First-principles data

compound, symmetry, case, functional, remark, result, measured
TiMoSiO₄(PO₄)₂, #2, -, r2SCAN+U+rVV10, -, V/N 13.4 Å^3/atom, -
BaHf₆Ta₂Sb₄S₂₄, #2, -, r²SCAN, -, net magnetization 0.00 μB per atom, -
AcInO₃, #62, -, r²SCAN, -, theoretical band gap 3.14 eV, -
HfSi₂P₄, #166, (0001) surface plane, r²SCAN, -, surface energy per unit area 0.04 J m⁻², -
HfSnO4, Amm2, -, r²SCAN, -, E_hull (compound itself excluded from the hull) 23 meV/atom, -
LiMgBeSi₂B₁₁, #36, -, r²SCAN, -, formation energy per atom -0.14 eV atom⁻¹, -
RbSnGeSiP3, I4/m, -, r2SCAN+rVV10, -, V/N 28.4 Å^3/atom, -
SmTiO₂N, #31, (010) surface plane, the study of adsorption in HSE06+D4 (starting from r2SCAN's structures), -, CO adsorption energy (HSE06+D4) -1.09 eV, -
CsAlGeO4, Pna21, (100) surface, r²SCAN, may be polar, surface energy per unit area 1.39 J m⁻², -
BaAuGe, #194, -, r²SCAN, -, formation energy per atom -0.72 eV atom⁻¹, -
Cu3S2, P-421m, (101) surface, r²SCAN, -, surface energy per unit area 0.47 J m⁻², -
Ta₃Ag₂Au₂, #139, (001) surface plane, r²SCAN, -, work function φ 3.56 eV, -
Hg₁₀GeTcSe₄S₈, #7, -, r2SCAN+rVV10, -, calculated density 7.45 g cm⁻³; E_hull (compound itself excluded from the hull) 182 meV/atom; cohesive energy 2.36 eV atom⁻¹, -
Y₅Os₃, #130, -, r²SCAN, -, calculated density 9.02 g cm⁻³; E_hull (compound itself excluded from the hull) 100 meV/atom; cohesive energy 5.79 eV atom⁻¹; DOS at the Fermi level 0.51 per eV per atom, -
B2 YIr, #221, (221) surface plane, r²SCAN, -, surface energy per unit area 1.69 J m⁻², -
Gd7Ti5O20, Pm, -, r²SCAN, the magnetic order is undecided, net magnetization 0.19 μB per atom, -
LiBiOTe, #129, -, HSE06, -, V/N 20.1 Å^3/atom, -
W₃₅C₃₇, #187, (213̄0) surface plane, r²SCAN, -, surface energy per unit area 3.91 J m⁻², -
MgRuSi, P4/nmm, -, LDA, -, net magnetization 0.00 μB per atom, -
CsY₃Te₄, #166, -, r2SCAN+rVV10, -, V/N 33.6 Å^3/atom, -
NiTeO3, Pnma, -, HSE06, -, theoretical direct gap E_g^dir 3.83 eV; calculated density 6.68 g cm⁻³; E_hull (compound itself excluded from the hull) 58 meV/atom, -
Nd₃Si₆N₁₁, #100, -, r²SCAN, -, bulk modulus B_0 162 GPa, -
Ti₁₃Ir₈Sn₃O₄, #166, -, r²SCAN, -, theoretical band gap 0.00 eV, -
Sc₂Ir₂O₇, #227, (111) surface plane, RPBE, -, RPBE adsorption energy of OH -0.10 eV; RPBE adsorption energy of OOH 2.89 eV; OH adsorption energy minus OOH adsorption energy using the RPBE functional -2.99 eV, -
inverse spinel NiMn₂O₄, #91, -, r2SCAN+U, -, V/N 10.6 Å^3/atom, NiMn2O4 (Fd-3m): volume 10.77 Å³/atom (diffraction)
PbCdI₄, #62, (201) surface plane, r2SCAN+rVV10, perhaps lowered by a distortion, surface energy per unit area 0.21 J m⁻², -
Lu₈Si₄O₁₉(O₂), #1, -, r²SCAN, -, r2SCAN-calculated ε_inf 3.36, -
LiZrCu4, F-43m, -, r²SCAN, -, formation energy per atom -0.10 eV atom⁻¹, -
Li₆SrPb₂O₆, #148, -, r²SCAN, -, calculated density 5.72 g cm⁻³; E_hull (compound itself excluded from the hull) 94 meV/atom; cohesive energy 4.09 eV atom⁻¹, -
Mg2ZnBeTe4, Pmn21, -, r²SCAN, -, V/N 29.5 Å^3/atom, -
Zn₂₉PtTe₂₄S₆, #5, without spin polarization, HSEsol, -, theoretical band gap 0.62 eV, -
Bi₄GeTe₄, #164, -, r2SCAN+D4, -, net magnetization 0.00 μB per atom, -